DFT results

## HfZr2Ni [#63]
r²SCAN results
volume: 19.6 Å³/atom

## CoNi3Ge4 [Pm]
r²SCAN results
real part of the dielectric constant at a wavelength of 633 nm: 5.4
ε2 at 633 nm: 23

## Rb2BeSe2 [#72]
r²SCAN+rVV10 results
energy above the ground-state hull: 0.0 meV/atom
E_coh: 3.42 eV per atom
ρ: 3.89 g/cm^3

## C11H13N5O6 [#2]
HSE results
theoretical band gap: 3.16 eV

## MgAu5Zn2 [#42]
r²SCAN results
EFG Vzz (Mg): -0.18 ×10²¹ V/m²
magnesium electric field gradient (EFG) asymmetry parameter: 0.60
magnitude of CQ(Mg): 0.869 MHz
highest zero-field quadrupole resonance frequency of the Mg nuclei: 0.246 MHz
EFG Vzz (Zn): 0.93 ×10²¹ V/m²
zinc electric field gradient (EFG) asymmetry parameter: 0.13

## RuAl6 [#63]
r²SCAN results
maximum ρλ over the transport axes: 66.0 ×10⁻¹⁶ Ω m²

## Ca(OH)Br [#186]
r²SCAN shifted to the HSE06 gap results
n⊥c (λ = 589 nm): 1.78
refractive index along the c axis at 589 nm: 1.79

## C5H4BrNO3 [#33]
r²SCAN+rVV10 results
n(C 2p) per atom summed over filled states: 2.6
occupied C 2p band center relative to the valence band maximum: -4.72 eV
n(H 1s) per atom summed over filled states: 0.7
occupied H 1s band center relative to the valence band maximum: -5.90 eV
n(O 2p) per atom summed over filled states: 4.3
occupied O 2p band center relative to the valence band maximum: -3.88 eV

## C17H17BrClNO3 [#2]
r²SCAN+rVV10 results
magnitude of CQ(Br): 551 MHz
highest zero-field quadrupole resonance frequency of the Br nuclei: 276 MHz
EFG Vzz (Cl): 34.3 ×10²¹ V/m²
chlorine electric field gradient (EFG) asymmetry parameter: 0.05
magnitude of CQ(Cl): 67.8 MHz
highest zero-field quadrupole resonance frequency of the Cl nuclei: 33.9 MHz

## PbCuP2O7 [#14]
r²SCAN results
net spin moment: 0.00 Bohr magnetons per atom

## C14H11N3S [C2]
r²SCAN+rVV10 results
average Bader volume per C atom: 10.7 Å³
average Bader volume per H atom: 5.9 Å³
average Bader volume per N atom: 12.8 Å³
average Bader volume per S atom: 29.7 Å³

## Pd4Au4Bi [#139]
r²SCAN results
ε2^inter(0.5 eV): 103
ε2^inter(0.75 eV): 69
ε2^inter(1 eV): 45
ε2^inter(1.25 eV): 32
ε2^inter(1.5 eV): 28
ε2^inter(2 eV): 18

## LiSb2F7 [#62]
r²SCAN + SOC results
spin splitting of the valence band: 0.00 meV
valence-band linear Rashba/Dresselhaus spin-splitting coefficient: 0.00 eV Å
conduction-band spin splitting: 0.00 meV
linear spin-splitting coefficient of the conduction band: 0.00 eV Å

## BaNiGa3 [#107]
r²SCAN results
nearest-neighbour Ni–Ga distance: 2.48 Å
nearest-neighbour Ba–Ga distance: 3.31 Å

## LiLuP4O12 [#15]
r²SCAN results
n(O 2p) per atom summed over filled states: 5.0
occupied O 2p band center relative to the valence band maximum: -2.65 eV

## Pt2CuZn [#65]
r²SCAN results
modulus of rigidity (G): 67.0 GPa
elastic modulus: 181 GPa
transverse contraction ratio: 0.35
ρ: 15.6 g/cm^3
B: 205 GPa
Ranganathan–Ostoja-Starzewski anisotropy index: 1.6

## Tl3BiSc2S6 [#12]
r²SCAN results
mean Bader charge on thallium atoms: 0.62 e
mean Bader charge on bismuth atoms: 1.38 e
mean Bader charge on scandium atoms: 1.88 e
mean Bader charge on sulfur atoms: -1.17 e

## SrCaCu2Si2 [#164]
r²SCAN results
wavelength at the reflectance minimum: 740 nm
R at the reflectance dip: 60 %

## ZnAlON [Pca21]
r²SCAN results
hydrostatic pressure coefficient of the energy gap: 26.9 meV/GPa
theoretical hydrostatic deformation potential of the gap (dE_g/dlnV): -3.67 eV
theoretical direct band gap deformation potential ∂Eg,dir/∂ln V: -3.66 eV
B: 137 GPa

## MnRh4Zn2Ge [#123]
r²SCAN results
ωp: 3.94 eV
vF,rms: 4.38 ×10⁵ m/s
resistivity–mean free path product (ρλ): 14.8 ×10⁻¹⁶ Ω m²
smallest principal plasma frequency: 3.80 eV
maximum Drude plasma frequency: 4.01 eV
ρ × λ (best axis): 14.5 ×10⁻¹⁶ Ω m²

## YNiSb2 [#129]
r²SCAN results
nearest-neighbour Ni–Sb distance: 2.53 Å
nearest-neighbour Sb–Sb distance: 3.07 Å
nearest-neighbour Y–Ni distance: 3.14 Å

## C7H3CdNO4 [#14]
r²SCAN+rVV10 results
electron effective mass along the b axis: 7.4 m0
effective mass mn* for electrons 13° away from the c axis: 14 m0
electron effective mass at 13° from the normal to the bc plane: 20 m0

## Fe(IO3)3 [P63]
r²SCAN results
modulus of rigidity (G): 18.1 GPa
elastic modulus: 46.2 GPa
transverse contraction ratio: 0.27
ρ: 4.93 g/cm^3
B: 30.8 GPa
Ranganathan–Ostoja-Starzewski anisotropy index: 1.4
experiment: bulk modulus 55 GPa (synchrotron powder X-ray diffraction); Fe(IO3)3 (phase not stated): density 4.8 g/cm³ (293 K)

## Zr2WPt [#123]
r²SCAN results
average imaginary part of the interband relative permittivity (800–2500 nm): 40